formula, space group, experiment, theory, remark, result
NbTiZr4Hf2O16, "Imm2, no. 44", -, MACE-MPA-0 (machine-learned potential), -, shear modulus (VRH average) 90.55 GPa; polycrystalline Young's modulus (Hill) 236.1 GPa; maximum zone-centre vibrational frequency of the computational cell 709.2 cm^-1; mixing enthalpy with respect to Cmm2 HfZr2TiO8 and Cmm2 HfZr2NbO8 -22.59 meV per atom
ZrSiN2O, Cc, -, GGA-PBEsol, -, shear modulus (VRH average) 47.51 GPa; polycrystalline Young's modulus (Hill) 127.1 GPa; maximum zone-centre vibrational frequency of the computational cell 1006 cm^-1; Voigt-Reuss-Hill Poisson ratio ν_VRH 0.338; isotropic aggregate VP 7.407 km s⁻¹; transverse elastic wave velocity in the polycrystal 3.666 km s⁻¹
LiBC5, "Amm2, no. 38", -, PET-OMat-S (machine-learned potential), -, shear modulus (VRH average) 88.81 GPa; polycrystalline Young's modulus (Hill) 216.6 GPa
ZnMgSi2O6, "R3, no. 146", -, GGA-PBE, -, shear modulus (VRH average) 94.46 GPa; polycrystalline Young's modulus (Hill) 242.0 GPa; maximum zone-centre vibrational frequency of the computational cell 754.1 cm^-1; mixing enthalpy with respect to R-3 ZnSiO3 and R-3 MgSiO3 -4.627 meV per atom; Voigt-Reuss-Hill Poisson ratio ν_VRH 0.281; isotropic aggregate VP 8.425 km s⁻¹
CdLi6Cl8, "Fm-3m, no. 225", -, SevenNet-0+D3(BJ) (machine-learned potential), -, shear modulus (VRH average) 22.46 GPa; polycrystalline Young's modulus (Hill) 56.83 GPa; C11 68.42 GPa; C12 26.27 GPa; C44 23.44 GPa; maximum zone-centre vibrational frequency of the computational cell 369.2 cm^-1
GaP, -, "shear modulus = 56.5 GPa, Young's modulus = 142.9 GPa (zincblende, isotropic polycrystal average), C11 = 141.2 GPa (cubic ZnS structure), C12 = 62.53 GPa (single crystal, 300 K), C44 = 70.47 GPa (single crystal, 300 K), Poisson's ratio = 0.307 (zincblende)", DFT-LDA, -, shear modulus (VRH average) 56.40 GPa; polycrystalline Young's modulus (Hill) 140.0 GPa; C11 143.0 GPa; C12 63.55 GPa; C44 71.33 GPa; Voigt-Reuss-Hill Poisson ratio ν_VRH 0.241
ZrHfGe2O8, "P2, no. 3", -, GGA-PBEsol, -, shear modulus (VRH average) 53.21 GPa; polycrystalline Young's modulus (Hill) 145.3 GPa; maximum zone-centre vibrational frequency of the computational cell 835.8 cm^-1; Voigt-Reuss-Hill Poisson ratio ν_VRH 0.365; isotropic aggregate VP 6.385 km s⁻¹; transverse elastic wave velocity in the polycrystal 2.941 km s⁻¹
ordered NiGe0.5Si0.5, "Pmn21, no. 31", -, SevenNet-0 (machine-learned potential), -, shear modulus (VRH average) 31.22 GPa; polycrystalline Young's modulus (Hill) 87.53 GPa
ordered CdSe0.75S0.25, "P-43m, no. 215", -, GGA-PBE, -, shear modulus (VRH average) 15.26 GPa; polycrystalline Young's modulus (Hill) 41.31 GPa; mixing enthalpy with respect to F-43m CdS and F-43m CdSe 4.424 meV per atom
Al2GaIn3P2As4, "Pm, no. 6", -, PET-MAD-S 1.6 (machine-learned potential), -, shear modulus (VRH average) 33.53 GPa; polycrystalline Young's modulus (Hill) 85.71 GPa; maximum zone-centre vibrational frequency of the computational cell 410.2 cm^-1; mixing enthalpy with respect to Pm Ga2AlPAs2 and Pm In2AlPAs2 7.334 meV per atom
ZnMgGeO4, "Imma, no. 74", -, rigid-ion Morse (force field), -, shear modulus (VRH average) 87.95 GPa; polycrystalline Young's modulus (Hill) 226.3 GPa; maximum zone-centre vibrational frequency of the computational cell 883.4 cm^-1
Al7Ga2P3As6, Cm, -, GFN1-xTB (tight binding), -, shear modulus (VRH average) 30.68 GPa; polycrystalline Young's modulus (Hill) 79.94 GPa; maximum zone-centre vibrational frequency of the computational cell 401.9 cm^-1; mixing enthalpy with respect to P3m1 Ga3PAs2 and P3m1 Al3PAs2 -25.16 meV per atom; Voigt-Reuss-Hill Poisson ratio ν_VRH 0.303; empirically estimated Vickers hardness 4.633 GPa
GaCuSSe, "P3m1, no. 156", -, PET-OMat-S (machine-learned potential), -, shear modulus (VRH average) 20.23 GPa; polycrystalline Young's modulus (Hill) 54.72 GPa; C11 87.34 GPa; C12 61.81 GPa; C13 34.69 GPa; C33 120.0 GPa
ordered Cd0.5Hg0.5Te, "P-4m2, no. 115", -, r²SCAN, -, shear modulus (VRH average) 13.85 GPa; polycrystalline Young's modulus (Hill) 37.26 GPa; mixing enthalpy with respect to F-43m HgTe and F-43m CdTe 5.045 meV per atom; Voigt-Reuss-Hill Poisson ratio ν_VRH 0.345; isotropic aggregate VP 2.966 km s⁻¹; transverse elastic wave velocity in the polycrystal 1.441 km s⁻¹
Mo5WRe2, P-4m2, -, SevenNet-0 (machine-learned potential), -, shear modulus (VRH average) 79.66 GPa; polycrystalline Young's modulus (Hill) 220.8 GPa; maximum zone-centre vibrational frequency of the computational cell 279.0 cm^-1; mixing enthalpy with respect to Pm-3n W3Re and Pm-3n Mo3Re -12.72 meV per atom; Voigt-Reuss-Hill Poisson ratio ν_VRH 0.386; isotropic aggregate VP 5.617 km s⁻¹
Zn5CdS3O3, "P3m1, no. 156", -, DFT-LDA, doubtful, shear modulus (VRH average) 27.18 GPa; polycrystalline Young's modulus (Hill) 75.03 GPa; C11 139.9 GPa; C12 87.54 GPa; C13 75.99 GPa; C33 183.0 GPa
CdPb3Te4, "R-3m, no. 166", -, MACE-MPA-0 (machine-learned potential), -, shear modulus (VRH average) 15.03 GPa; polycrystalline Young's modulus (Hill) 40.09 GPa; C11 56.97 GPa; C12 32.89 GPa; C13 30.24 GPa; C33 60.10 GPa
rock-salt LiCl, Fm-3m, "shear modulus = 19.26 GPa (rock salt, 295 K, Hill average of measured single-crystal constants, ultrasonic pulse), Young's modulus = 47.97 GPa (NaCl structure, polycrystal, 298 K, Voigt-Reuss-Hill average of single-crystal constants, from single-crystal elastic constants), C11 = 49.3 GPa (cubic, 298 K), C12 = 22.7 GPa (NaCl structure, single crystal, 4.2 K, adiabatic), C44 = 24.6 GPa (single crystal, 300 K), Poisson's ratio = 0.245 (298 K)", GGA-PBEsol, -, shear modulus (VRH average) 23.73 GPa; polycrystalline Young's modulus (Hill) 58.09 GPa; C11 63.48 GPa; C12 20.89 GPa; C44 25.50 GPa; Voigt-Reuss-Hill Poisson ratio ν_VRH 0.224
PtCo4Fe5, "P4/mmm, no. 123", -, PET-OMat-S (machine-learned potential), -, shear modulus (VRH average) 73.60 GPa; polycrystalline Young's modulus (Hill) 194.4 GPa; C11 240.4 GPa; C12 140.1 GPa; C13 158.9 GPa; C33 231.5 GPa
ordered NbAs0.5P0.5, "Pmm2, no. 25", -, GGA-PBEsol, doubtful, shear modulus (VRH average) 105.5 GPa; polycrystalline Young's modulus (Hill) 267.2 GPa; Voigt-Reuss-Hill Poisson ratio ν_VRH 0.266; isotropic aggregate VP 6.685 km s⁻¹; transverse elastic wave velocity in the polycrystal 3.773 km s⁻¹; θD^el 492.4 K
ordered SnS1.25Se0.75, "P3m1, no. 156", -, MACE-MPA-0+D3(BJ) (machine-learned potential), -, shear modulus (VRH average) 21.48 GPa; polycrystalline Young's modulus (Hill) 53.30 GPa; C11 118.2 GPa; C12 40.36 GPa; C13 8.96 GPa; C33 31.02 GPa
CdPbTe2, "R-3m, no. 166", -, PET-OMat-S (machine-learned potential), -, shear modulus (VRH average) 14.93 GPa; polycrystalline Young's modulus (Hill) 39.91 GPa; C11 58.93 GPa; C12 30.88 GPa; C13 31.54 GPa; C33 60.14 GPa
RbNiCl3, P63/mmc, "C11 = 37.1 GPa (295 K, Brillouin scattering), C33 = 54.2 GPa (at room temperature, by Brillouin scattering)", MACE-MPA-0+D3(BJ) (machine-learned potential), not the ground state, shear modulus (VRH average) 9.98 GPa; polycrystalline Young's modulus (Hill) 25.98 GPa; C11 37.11 GPa; C12 12.67 GPa; C13 10.03 GPa; C33 59.03 GPa
PbSn3Se4, "Pm-3m, no. 221", -, vdW-DF2, -, shear modulus (VRH average) 23.88 GPa; polycrystalline Young's modulus (Hill) 59.67 GPa; C11 91.77 GPa; C12 13.68 GPa; C44 16.99 GPa; Voigt-Reuss-Hill Poisson ratio ν_VRH 0.249